Calculated properties

| compound | space group | system | method | remark | result | lab value |
|---|---|---|---|---|---|---|
| cobalt digermanide (CoGe2) | Fm-3m | in the CoSi2 lattice | SCAN+rVV10 | - | mean density of states in a window of roughly ±0.2 eV centred on E_F 0.365 states/eV per atom; Fermi-surface average of v_F 7.558 10⁵ m/s; maximum local spin moment 0.000 μ_B | - |
| Cs2K2Cd4AsP3 | Cm | - | CHGNet 0.3.0 (machine-learned potential) | - | average volume per atom 32.1 Å^3/atom | - |
| NaVOCl4 | C2 | on the lattice of NaTaOCl4 | r²SCAN+D3(BJ) | without LO-TO splitting | highest optical phonon frequency at Γ 936 cm-1 | - |
| Mg2SnGeAs4 | I-4 | - | SCAN+rVV10 | - | formation energy from the elements -0.33 eV atom⁻¹ | - |
| Cd2Si2PSbAs2 | C2 | +2% strain along [010], no Poisson relaxation | HSE06 | - | lowest Γ-point phonon frequency excluding acoustic modes (imaginary reported as negative) 52.75 cm-1 | - |
| NiCuTe | F-43m | P = 5 GPa | HSE06 | - | mean density of states in a window of roughly ±0.2 eV centred on E_F 0.367 states/eV per atom; Fermi-surface average of v_F 8.403 10⁵ m/s | - |
| BeAg2SnTe4 | I-42m | - | TPSS | doubtful: it includes the strain energy of another functional's geometry | formation energy from the elements -0.11 eV atom⁻¹ | - |
| Rb2Mg2PSb | P4mm | - | PET-OMat-S (machine-learned potential) | - | average volume per atom 31.1 Å^3/atom | - |
| Hf3Nb5Ru4 | I4/mmm | under uniaxial strain of -1% in the [001] direction | PBEsol | - | lowest Γ-point phonon frequency excluding acoustic modes (imaginary reported as negative) 78.17 cm-1 | - |
| Sr5S4Se | C2/m | - | PBEsol | - | lowest Γ-point phonon frequency excluding acoustic modes (imaginary reported as negative) 78.40 cm-1; ⟨ε_∞⟩ 4.963; directionally averaged lattice thermal conductivity κ_L at 300 K 6.681 W/(m·K); mean κ_lat of the monoisotopic crystal at T = 300 K 6.754 W/(m·K); directionally averaged long-wavelength refractive index 2.228 | - |
| Nb2Zn | I4/mcm | - | r²SCAN+D3(BJ)-ATM | - | mean density of states in a window of roughly ±0.2 eV centred on E_F 0.736 states/eV per atom | - |
| lutetium tantalate (LuTaO4) | P2/c | - | HSE06 | - | length of lattice vector a 5.021 Å; length of lattice vector b 5.682 Å; cell parameter along the c axis 5.224 Å; crystallographic density D_x 9.379 g/cm^3; nearest-neighbor distance averaged over all atoms 1.967 Å; lattice angle β of the conventional cell 93.91 degrees | a = 5.237, b = 5.424, c = 5.058 Å (M'-type fergusonite, P2/a, ceramic, P2/a setting, powder XRD, on the paper's own axes); LuTaO4 (phase not stated): density = 9.75 g/cm³ |